DFT results

Q: What does DFT (r2SCAN) give for Ge2O6Zr in P-31m, No. 162 (+2.25% shear strain between [11-20] and [0001])?
A: The lowest optical phonon at the zone centre (negative if imaginary) is 181.6 cm⁻¹, the mean electronic relative permittivity is 4.276 and the long-wavelength refractive index (mean over directions) is 2.068.

Q: What does hybrid DFT (HSE06) give for Er3InN in Pm-3m?
A: The volume is 21 Å³ per atom.
When it is measured, the volume is 21.25 Å³/atom (diffraction).

Q: What does BLYP+U give for NaSbSe2 in R-3m, No. 166?
A: The volume is 28 Å³ per atom.

Q: What does DFT (PBEsol) give for CaNiRuSi2 in I-4m2, No. 119 (on the lattice of CaPdRuSi2)?
A: The calculated band gap is 0.0 eV.

Task: estimate the DFT (PBEsol) result for beta-O3Te (+1.6% biaxial strain in the (10-10) plane, other dimensions held).
Answer: calculated band gap 1.2 eV
When unstrained O3Te (R-3c) is measured, the band gap is 3.1 eV (reanalysis of a published diffuse reflectance spectrum).

Task: estimate the PET-OMAD-S (machine-learned potential) result for MoV in Cmmm, No. 65.
Answer: bulk modulus 217 GPa

Q: What does PET-MAD-S 1.6 (machine-learned potential) give for Ge2HfNb2Zr in I4mm, No. 107?
A: The volume is 18 Å³ per atom.

Q: What does r2SCAN+rVV10 give for Mg3Ru2Ag in P4/mmm?
A: The volume is 16 Å³ per atom.

Q: What does DFT (r2SCAN) give for MgSe in Cm, No. 8?
A: The volume is 26 Å³ per atom.

Q: What does PET-OMAD-S (machine-learned potential) give for ScAgSn2 in P4/mmm?
A: The volume is 21 Å³ per atom.

Q: What does r2SCAN+rVV10 give for L21 AlCo2Ta (-0.75% biaxial strain in the (001) plane)?
A: The volume is 13 Å³ per atom.

Task: estimate the DFT (r2SCAN) result for Bi2InO6Sc in R3, No. 146.
Answer: elastic constant C33 119.0 GPa, elastic constant C44 35.53 GPa, Poisson's ratio (Hill average) 0.314, longitudinal speed of sound in a polycrystal 4.128 km/s, transverse speed of sound in a polycrystal 2.151 km/s and elastic Debye temperature 296.3 K

Q: What does RPA@r2SCAN give for Al2RhRu in P4/mmm, No. 123?
A: The formation energy is -0.9 eV per atom.

Task: estimate the AM05 result for HgIn2Te3Se in Cm.
Answer: electron effective mass 0.08 electron masses

Q: What does rVV10 give for Nb3S8Se in C2/m, No. 12?
A: The lowest optical phonon at the zone centre (negative if imaginary) is -32.08 cm⁻¹.

Task: estimate the DFT (PBEsol) result for PdSbZr6 in Pm-3, No. 200 (on the lattice of Ti6PdSb) (remark: doubtful).
Answer: density of states within about 0.2 eV of the Fermi level 0.526 states/eV per atom